Computed values

In5GaN6 in P3m1, +1% uniaxial strain along [0001]
functional: hybrid DFT (HSE06)
calculated bandgap energy: 0.68 eV

O₄TiV in No. 65
functional: DFT-PBE
mean atomic volume: 10.4 Å^3/atom

ordered Sn₀.₇₅Si₀.₂₅O₂ in No. 3
functional: DFT-PBEsol
εs: 13.8

rocksalt MgTe, started as rocksalt
functional: PBE+D3
Hill-averaged shear modulus GH: 34.02 GPa
Young's modulus (Voigt–Reuss–Hill average): 83.29 GPa
c11: 99.77 GPa
c12: 25.59 GPa
c44: 32.12 GPa

Bi2Te3, sheet, -0.5% biaxial strain in its plane
functional: DFT-PBEsol
VBM depth below vacuum: 5.38 eV

Se₄SnZr in No. 164
functional: r2SCAN+D3(BJ)
calculated bandgap energy: 0.65 eV

CaHgBiF in P4/nmm
functional: DFT-PBEsol
formation energy from the elements: -1.52 eV atom⁻¹

TaW2N3 in R32, +1% biaxial strain in the (0001) plane
functional: DFT-PBEsol
mean atomic volume: 10.4 Å^3/atom

AsSe₃Tl₃ in No. 160, at 1 GPa
functional: DFT-PBE
calculated Eg^dir: 0.601 eV
experimental value: AsSe3Tl3 (R3m) at ambient pressure: band gap = 1.3 eV

FeSb₂ in No. 58
functional: DFT-PBEsol
mean atomic volume: 19.3 Å^3/atom
experimental value: volume = 20.32 Å³/atom (diffraction)

Al₂CuPbS₅ in No. 156
functional: DFT (LDA)
mean atomic volume: 17.7 Å^3/atom

orthorhombic Ba₂O₄Si in No. 62
functional: DFT-PBEsol
conduction-band effective mass: 0.55 m₀